Computed values

Calculations on CaSrTi2O6 (space group Amm2) with revPBE yield a volume of 12.3 Å³/atom. With GGA-PBEsol, we obtain for SnTiO4 (space group I41/amd) a volume of 12.1 Å³/atom. With PET-OMat-S (machine-learned potential), we obtain for FeB-type titanium monosilicide (space group Pnma) (uniaxial [100] strain of +1%) a volume of 15.0 Å³/atom. With GGA-PBE, we obtain for orthorhombic Cd4S2SeTe (space group Pmmm) a volume of 23.6 Å³/atom. With LDA, we obtain for tetragonal Mg3ZnSe4 (space group P4/mmm) a volume of 19.2 Å³/atom. With GGA-PBEsol, we obtain for Ba2ZnTeO6 (space group Fm-3m) a volume of 13.5 Å³/atom. With SevenNet-l3i5 (machine-learned potential), we obtain for gallium phosphide a volume of 20.9 Å³/atom. When GaP (F-43m) is measured, the volume is 20.24 Å³/atom (diffraction). Calculations on cubic TiNbRu2 (space group Fm-3m) with LDA yield a volume of 14.5 Å³/atom. Calculations on orthorhombic Ti2S3O (space group Amm2) (uniaxial [010] strain of +1.6%) with GGA-PBEsol yield a volume of 16.4 Å³/atom. With LDA, we obtain for hexagonal zinc sulfide (starting from the wurtzite structure) a volume of 18.5 Å³/atom. Experimentally, it has a volume of 19.81 Å³/atom (diffraction). Calculations on orthorhombic Ti2GaAl (space group Cmmm) (-0.75% (100) biaxial strain) with GGA-PBEsol yield a volume of 15.3 Å³/atom. With EAM (force field), we obtain for monoclinic FePtPdNi (space group P2/m) a volume of 12.8 Å³/atom. With GGA-PBE, we obtain for orthorhombic ZrTiGe2Si2 (space group F222) (+0.75% (001) biaxial strain) a volume of 16.6 Å³/atom. Calculations on rhombohedral CsPt2Se3 (space group R-3m) with GGA-PBEsol yield a volume of 28.1 Å³/atom. Calculations on InB2AlP4 (space group Amm2) (-1% uniaxial strain along [001]) with PET-MAD-S 1.6+D3(BJ) (machine-learned potential) yield a volume of 16.5 Å³/atom. Calculations on tetragonal Pb2ZrHfO6 (space group I4mm) with MACE-MPA-0 (machine-learned potential) yield a volume of 14.9 Å³/atom. With vdW-DF-cx, we obtain for Mg2Co3O5 (space group I-4m2) a volume of 11.4 Å³/atom. Calculations on cubic BaSrZrSnO6 (space group F-43m) (uniaxial [001] strain of +3%) with GGA-PBEsol yield a volume of 14.2 Å³/atom. Calculations on orthorhombic SrPbHfTiO6 (space group Pmmm) (-3% (001) biaxial strain) with GGA-PBEsol yield a volume of 12.4 Å³/atom. With MACE-MPA-0 (machine-learned potential), we obtain for rhombohedral Y2Pt2BiSb (space group R3m) a volume of 24.7 Å³/atom. With LDA, we obtain for Ba2ZrS4 (space group I4/mmm) a volume of 26.5 Å³/atom. Calculations on Hf2TiSiO8 (space group I-4m2) with MACE-MPA-0 (machine-learned potential) yield a volume of 11.7 Å³/atom. With PET-OMAD-S (machine-learned potential), we obtain for In2PAs (space group Pm) a volume of 26.8 Å³/atom. With GGA-PBE, we obtain for Al4As3Sb (space group R3m) (at 4 GPa) a volume of 23.7 Å³/atom.